DFT results

Cu₈Ir in I4/mmm, no. 139, -0.75% [110] uniaxial strain; HSE06; volume per atom: 12.2 Å³ per atom
Pt₆NbTa₂Mg₃ in Cmmm, no. 65; HSE06; volume per atom: 15.7 Å³ per atom
Al₂SiS in I-42d, no. 122; LDA; volume per atom: 21.0 Å³ per atom
AlMo₂TiN₄ in P3m1, no. 156; r²SCAN; volume per atom: 11.6 Å³ per atom
Mg2Hg2TeSe3 in Fmm2; PBEsol; volume per atom: 29.0 Å³ per atom
GaTa₂C MAX phase; revTPSS; volume per atom: 14.0 Å³ per atom
Cs2P2SO5 in Imm2, +1% biaxial strain in the (001) plane; r²SCAN; volume per atom: 24.1 Å³ per atom
BiNbHf₂ in P4/mmm, no. 123; PBEsol; volume per atom: 20.9 Å³ per atom
Sn₃Ir₃Ru₃In₂Mg in Imm2, no. 44; PBEsol; volume per atom: 16.1 Å³ per atom
AlCr₅ in P4/mmm, no. 123; r²SCAN (remark: doubtful); volume per atom: 13.2 Å³ per atom
TiYB₄ in Pmmm, no. 47, 1:1 superlattice; r²SCAN; volume per atom: 10.4 Å³ per atom
ScTe in P6₃/mmc, no. 194, (0001) biaxial strain, ε = +0.8%; TM; volume per atom: 24.8 Å³ per atom [measured: unstrained ScTe (P63/mmc): volume = 24.71 Å³/atom (293 K, diffraction)]
ZnCuPdSr in R3m, no. 160; HSEsol; volume per atom: 21.2 Å³ per atom
NbZnLaBaO₆ in P1, no. 1; HSE06; volume per atom: 13.2 Å³ per atom
Ta4Mo in R-3m; HISS; volume per atom: 17.5 Å³ per atom
Ruddlesden-Popper ZrBa₂O₄, under an applied pressure of 9 GPa; LDA; volume per atom: 15.3 Å³ per atom [measured: ZrBa2O4 (I4/mmm) at ambient pressure: volume = 17.16 Å³/atom (diffraction)]
AlNi₄ in I4/m, no. 87; HSE06; volume per atom: 10.9 Å³ per atom
Mg₃ZnS₃Se in R3m, no. 160, (11-20) biaxial strain, ε = +0.5%; SevenNet-l3i5+D3(BJ) (machine-learned potential); volume per atom: 22.5 Å³ per atom
chalcopyrite SnCdAs₂, (100) biaxial strain, ε = -1%; HISS; volume per atom: 27.6 Å³ per atom
Y₂SrF₈ in C2/m, no. 12; PET-MAD-S 1.6 (machine-learned potential); volume per atom: 13.2 Å³ per atom
AgBaSeF in P4/nmm, no. 129, +1% [100] uniaxial strain; r²SCAN; volume per atom: 22.6 Å³ per atom
AcZn2VN4 in I-42m, -1% uniaxial strain along [001]; MACE-MPA-0+D3(BJ) (machine-learned potential); volume per atom: 12.9 Å³ per atom
Sn₃S₂Se₄ in P-3m1, no. 164, (0001) biaxial strain, ε = +1.5%; r2SCAN+D3(BJ); volume per atom: 25.6 Å³ per atom
Zn₂BN₂Cl in C2/c, no. 15; HSE06; volume per atom: 14.2 Å³ per atom
Cu₂V in Immm, no. 71; HSE06; volume per atom: 12.1 Å³ per atom
FeVNb in Imma, no. 74; r²SCAN; volume per atom: 13.7 Å³ per atom
In₆PSb₄As in C2, no. 5; PET-MAD-S 1.6 (machine-learned potential); volume per atom: 32.1 Å³ per atom
LaSCl in Pnma, no. 62; PBEsol; volume per atom: 22.9 Å³ per atom [measured: LaSCl (Pbcm): volume = 28.01 Å³/atom (diffraction)]
Tl₂CuAgS₄ in I-42m, no. 121, (001) biaxial strain, ε = +1.2%; HSE06; volume per atom: 24.1 Å³ per atom
Al₂InNSb₂ in Cm, no. 8; SevenNet-0 (machine-learned potential); volume per atom: 23.7 Å³ per atom
ScYSrTe₄ in P2/m, no. 10; HSE06; volume per atom: 36.0 Å³ per atom
Ga₄PAs₃ in P3m1, no. 156; PET-OMat-S (machine-learned potential); volume per atom: 23.0 Å³ per atom